Simulation summary

Calculations on ordered Cd0.6Zn0.4S0.6Se0.4 in Cm, No. 8 (uniaxially strained by +0.75% along [001]) with r²SCAN yield a longest distance from Se to its first shell of neighbours of 2.660 Å and a mean transverse strain of -0.218 %.

Calculations on ordered InTe0.25Se0.5S0.25 in P3m1, No. 156 (P3m1 ordering, 0% unlike pairs) with HSE06@PBE yield a computed band gap of 0.73 eV.

With PBEsol, we obtain for Mn3ZnC in Pm-3m, No. 221 (antiferromagnetic order between adjacent (111) planes) a volume of 10.8 Å³ per atom.

Calculations on BAl6PAs6 in Imm2, No. 44 with PET-MAD-S 1.6 (machine-learned potential) yield an elastic Debye temperature of 427.4 K.

Calculations on tetradymite-type Sb2SeTe2 ((0001)-plane biaxial strain: +0.75%) with MACE-MPA-0+D3(BJ) (machine-learned potential) (remark: without LO-TO splitting) yield a highest zone-center phonon of 177 cm⁻¹. In experiments on unstrained Sb2SeTe2 (rhombohedral tetradymite-type, R-3m), the highest zone-centre phonon is 168 cm⁻¹ (300 K, polarised micro-Raman).

With r²SCAN+D3(BJ), we obtain for HgInSSe in P-6m2 (remark: doubtful: it includes the strain energy of another functional's geometry) a formation energy of -0.32 eV per atom.

With PBEsol, we obtain for TiHf2O6 in C222, No. 21 a lowest optical phonon at the zone centre (negative if imaginary) of 12.85 cm⁻¹.

With PBE+U, we obtain for RbK2Ni2F7 in I4/mmm, No. 139 a lattice constant a of 4.096 Å and a lattice constant c of 21.46 Å.

Calculations on MgHo4Co in F-43m with PBE yield a volume of 25.5 Å³ per atom.

With PBE, we obtain for Al2NP in P3m1, No. 156 a density of 2.690 g/cm³, a mean distance to the nearest neighbour of 2.054 Å, a lattice constant a of 3.504 Å, a lattice constant c of 11.49 Å and a mean distance from the Al site to its first shell of neighbours of 2.136 Å.

With LDA, we obtain for NaBiS2 in R-3m, No. 166 ((0001)-plane biaxial strain: +2.25%) an energy relative to the unstrained cell of 6.953 meV/atom and a mean in-plane stress, positive in tension of 2.097 GPa.

With PBE, we obtain for Sc2InGa3N6 in Amm2 an electron effective mass of 0.13 electron masses.

Calculations on ordered TlGaSe1.5Te0.5 in P3m1, No. 156 with SevenNet-0+D3(BJ) (machine-learned potential) yield a formation energy of -0.27 eV per atom.

Calculations on YLuAl2O6 in I-42m (at 20 GPa) with PBE0@PBE yield a computed smallest direct gap of 6.364 eV.

With LDA, we obtain for ordered Hg0.5Zn0.5S in P3m1, No. 156 (+1.6% (0001) biaxial strain, out-of-plane dimension fixed) a mean distance to the nearest neighbour of 2.385 Å, a shortest distance from Hg to its first shell of neighbours of 2.498 Å and a longest distance from Hg to its first shell of neighbours of 2.518 Å.

With BLYP, we obtain for MgInAlO4 in Imma, No. 74 (uniaxial strain ∥ [001]: +2%, transverse dimensions constant) a computed band gap of 2.29 eV.

With PBE+D3(BJ), we obtain for InSbS3 in R3m, No. 160 a volume of 22.9 Å³ per atom.

With PW91, we obtain for Y3Ni6Si2 in Im-3m, No. 229 (uniaxially strained by +2.4% along [111]) (remark: doubtful: the average over energy may be far from the value at the Fermi level itself, and can even change the other way) a density of states within about 0.4 eV of the Fermi level of 0.774 states/eV per atom.

Calculations on MgPb4Se3Te2 in Cm with PBE yield a lattice constant a of 13.89 Å, a lattice constant b of 6.338 Å, a lattice constant c of 9.832 Å, a density of 7.289 g/cm³, a mean distance to the nearest neighbour of 2.933 Å and a β of the conventional cell of 134.9 °.

Calculations on a two-dimensional (2D) nanosheet of RuNiCl6 with PBEsol yield a lattice constant a of 5.880 Å, a mean distance to the nearest neighbour of 2.277 Å, a height between the outermost atoms of 2.530 Å, a shortest distance from Cl to its first shell of neighbours of 2.271 Å and a longest distance from Cl to its first shell of neighbours of 2.315 Å.

With r²SCAN, we obtain for Co3Cd4 in C2/m a density of states at the Fermi level of 0.373 states/eV per atom, a spin polarisation near the Fermi level of -9.61 % and a largest spin moment on one atom of 1.816 μB.

Calculations on AgBi2 in P2_1/m, No. 11 with PBE yield a density of states within about 0.4 eV of the Fermi level of 0.403 states/eV per atom.

With PBEsol, we obtain for TaGe2 in P6_222, No. 180 ((0001)-plane biaxial strain: +2.25%) a density of states within about 0.2 eV of the Fermi level of 0.368 states/eV per atom, an energy relative to the unstrained cell of 16.88 meV/atom and a mean in-plane stress, positive in tension of 7.304 GPa.

With PBE, we obtain for Y2ScInN4 in Pmmm (+6.75% shear strain between [100] and [010]) an electron effective mass of 0.19 electron masses.

With PBE, we obtain for a two-dimensional (2D) nanosheet of ordered InTe0.25S0.75 (strained +3% along both in-plane axes) (remark: doubtful) an ionization energy of 5.60 eV.

Calculations on YScAlN3 in P3m1 with r²SCAN yield a computed band gap of 0.78 eV.

With PBEsol, we obtain for ordered ZnS0.5Se0.5 in Cm, No. 8 (sheared by +5.4% between the [001] and [010] axes) a mean distance to the nearest neighbour of 2.350 Å, a shortest distance from Zn to its first shell of neighbours of 2.321 Å and a longest distance from Zn to its first shell of neighbours of 2.443 Å.

With PBEsol, we obtain for MnZnO2 in I4_1/amd, No. 141 a volume of 10.2 Å³ per atom.

Calculations on Ni4Cd3Ge3 in P2/m, No. 10 (under 15 GPa) with PBEsol yield a longest distance from Cd to its first shell of neighbours of 3.020 Å and a change in volume of -9.223 %.

Calculations on CsTiICl2 in P4/mmm, No. 123 (uniaxially strained by -2.25% along [100]) with revPBE yield a magnetic moment of 0.40 μB per atom.

With PBEsol, we obtain for TiSiO4 in P-3m1, No. 164 (at the lattice parameters of GeSiO4) a computed smallest direct gap of 3.786 eV.

With PET-OMAD-S+D3(BJ) (machine-learned potential), we obtain for KNaPt4Se3S3 in Cm (+0.8% biaxial strain in the (001) plane) a volume of 21.0 Å³ per atom.